Calculated properties

| formula | symmetry | system | method | remark | result | expt. |
|---|---|---|---|---|---|---|
| tetragonal BaCa$_3$Sr$_2$Fe$_2$O$_{12}$ | P$\bar{4}$ | - | vdW-DF | - | maximum local spin moment 2.342 Bohr magnetons | - |
| orthorhombic BaMgSnAs$_2$ | Cmc2$_1$ | - | PBEsol | - | V/N 27.4 Å3/atom | - |
| orthorhombic IrPTe (001) surface | Pbca | film thickness 18.3 Å | LDA | doubtful: it includes the strain energy of another functional's geometry | E$_{surf}$ 1.03 J m⁻² | - |
| CdZn3O4 | R-3m | - | HSE06 | doubtful: it includes the strain energy of another functional's geometry | ΔE$_f$ -1.29 eV/atom | - |
| rhombohedral Cr$_2$AlC (chromium aluminium carbide) | R$\bar{3}$m | - | PBEsol | - | a-axis length 2.809 Å; lattice parameter c 19.26 Å | - |
| tetragonal MnFe$_3$Ni | I4mm | - | r²SCAN | - | DOS within ~0.2 eV of E$_F$ 0.736 states/eV per atom; spin polarization near the Fermi level -60.58 %; maximum local spin moment 3.349 Bohr magnetons | - |
| orthorhombic MgZn$_3$Sn$_2$O$_8$ | Imm2 | neutral O monovacancy (next to 1 Sn and 3 Zn), periodic cell with 28 atoms | HISS | - | calculated widest band gap in the vicinity of the Fermi level 2.358 eV; calculated HOMO-LUMO gap 2.358 eV | - |
| RuPtNi2Al4 | P4/mmm | Cu substituting for Pt, 1 in 4 | r²SCAN | - | a-axis length 4.156 Å; lattice parameter c 5.850 Å; average distance from the dopant site to its 8 nearest neighbors 2.555 Å; atomic volume change ΔΩ/Ω$_0$ -0.602 % | - |
| rhombohedral CsAcSSe | R3m | - | MACE-MPA-0 (machine-learned potential) | - | bulk modulus K 25 GPa | - |
| rhombohedral MgVN$_2$ (11$\bar{2}$0) surface | R$\bar{3}$m | film thickness 8.7 Å | r²SCAN+D3(BJ)-ATM | - | total magnetic moment per atom 0.25 μB/atom | - |
| trigonal HfVGaN | P$\bar{3}$m1 | neutral N monovacancy (next to 6 V), vs. pure elements, 32 atoms/cell | r²SCAN | - | defect formation enthalpy ΔH$_f$ 3.36 eV | - |
| rock salt zirconium mononitride | - | - | PBEsol | - | V/N 11.8 Å3/atom | volume 11.99 Å³/atom (diffraction) |
| tetragonal Ti$_3$Au$_5$ (110) surface | P4/mmm | film thickness 7.2 Å | HISS | - | calculated energy band gap 0.00 eV | - |
| InAl3As2Sb2 | R3m | (11-20) surface, 10.6 Å film | MS-PBEl | - | ionisation energy 5.01 eV | - |
| tetragonal Pd$_7$CuAs$_2$ | I4/mmm | - | PBEsol | - | V/N 15.3 Å3/atom | - |
| cubic Mo$_3$Ni | Pm$\bar{3}$n | Pb-on-Mo substitution, on 1 of 24 sublattice sites | LDA | - | DOS within ~0.4 eV of E$_F$ 1.035 states/eV per atom | - |